{"compound": "Bi3SbTe6", "space_group": "Pm, monoclinic", "system": "nanosheet, 2-layer slab", "method": "PBE+D3(BJ)", "calculated electronic band gap [eV]": 0.5}
{"compound": "beta-Cu2HgI4", "space_group": "I-42m", "system": "(101) surface, 16.2 Å film", "method": "r²SCAN", "calculated electronic band gap [eV]": 1.1, "observed": "Cu2HgI4 (I-42m): band gap = 1.96 eV (film, optical measurement)"}